Benchmark for ZnSnO3 (R3c)

Lattice constant a
- calculated, GGA-PBE: 5.35 Å
- measured: 5.262 Å (powder)

Lattice constant c
- calculated, GGA-PBE: 14.22 Å
- measured: 14.003 Å (powder)

Band gap
- calculated, r²SCAN: 1.59 eV
- calculated, GGA-PBEsol: 0.79 eV
- calculated, PBE+D3(BJ): 1.04 eV
- calculated, PW91: 1.08 eV
- calculated, HSE06@PBE: 2.73 eV
- calculated, rev-vdW-DF2: 0.95 eV
- calculated, LDA: 0.99 eV
- calculated, PBE0@PBE: 3.45 eV
- calculated, GGA-PBE: 1.05 eV
- calculated, HSE: 2.68 eV
- calculated, TASK: 2.43 eV
- calculated, SCAN: 1.55 eV
- measured: 3.4 eV